Calculated properties

vdW-DF-cx predicts that Co2NiSi6 (space group P-3m1) has a formation energy of -0.47 eV per atom.

MACE-MPA-0 (machine-learned potential) gives trigonal TlKI2 (space group #164) a volume per atom of 46.3 A^3/atom.

In experiments on unstrained WS2 (P63/mmc), the smallest direct gap is 1.97 eV (spectroscopic ellipsometry). GLLB-SC predicts that hexagonal WS2 (space group #194) (-0.8% biaxial strain parallel to (0001)) has a calculated direct band gap of 2.304 eV.

PBEsol gives FePtNi6 (space group P4/mmm) an electronic density of states near the Fermi level (within about 0.2 eV) of 1.268 states/eV per atom, a near-E_F spin polarization of -66.27 % and a highest spin magnetic moment among all atomic sites of 2.885 μ_B.

r2SCAN predicts that rhombohedral Ta2NbTi2C5 (space group #160) has a lattice parameter a of 3.129 Å, a c lattice constant of 38.23 Å, a mass density of 9.381 g/cm³, a nearest-neighbor distance averaged over all atoms of 2.203 Å, a minimum first-shell coordination distance d_min of Ta of 2.208 Å and a longest Ta bond length in the first coordination shell of 2.231 Å.

PBE predicts that cubic MgCaGe (space group #216) (-3% biaxial strain parallel to (111)) has a volume per atom of 25.2 A^3/atom.

HSE06@PBE gives Mg4CdZnO6 (space group P-3m1) a calculated direct band gap of 3.943 eV.

PET-MAD-S 1.6 (machine-learned potential) predicts that In3AlSbAs3 (space group P3m1) has a G_VRH of 25.75 GPa, an E_Hill of 66.81 GPa, a C11 of 88.87 GPa, a C12 of 40.40 GPa, a C13 of 30.95 GPa and a C33 of 112.9 GPa.

In the lab, NiSi (Pnma) shows a volume of 12.15 Å³/atom (diffraction). PBEsol predicts that orthorhombic NiSi (space group #59) has a volume per atom of 11.3 A^3/atom.

rev-vdW-DF2 predicts that monoclinic ordered WVSe0.5Te3.5 (space group #6) (cell parameters taken from W2Mo2SeTe7) has an electronic density of states near the Fermi level (within about 0.4 eV) of 0.514 states/eV per atom.

As measured, AlScO3 (Pnma) has a volume of 9.30 Å³/atom (diffraction). PBEsol predicts that rhombohedral AlScO3 (space group #155) has a volume per atom of 10.0 A^3/atom.

PBE predicts that Ge3C (space group Pmn21) (on the lattice of Si3C) has an electronic density of states near the Fermi level (within about 0.2 eV) of 0.102 states/eV per atom.

r2SCAN predicts that orthorhombic ordered HfGe0.5Si0.5O4 (space group #35) has a lattice parameter a of 6.412 Å, a b of 6.456 Å, a c lattice constant of 6.036 Å, a mass density of 7.785 g/cm³, a nearest-neighbor distance averaged over all atoms of 1.870 Å and a minimum first-shell coordination distance d_min of O of 1.787 Å.

In the lab, GaP (wurtzite, P63mc) shows a band gap of 2.13 eV (nanostructure, 4 K). HSE06@PBE predicts that wurtzite GaP (space group #186) (uniaxial strain ∥ [0001]: -2.4%, transverse dimensions constant) has a calculated bandgap of 1.98 eV.

r2SCAN predicts that cubic ordered Ba0.5Sr0.5Ge3 (space group #225) has a calculated bandgap of 0.00 eV.

rev-vdW-DF2 gives tetragonal ordered Hf0.5Zr0.5O2 (space group #115) (-1.5% biaxial strain parallel to (001)) a lowest optical-branch frequency at the BZ center (negative for an imaginary mode) of 135.2 cm^-1.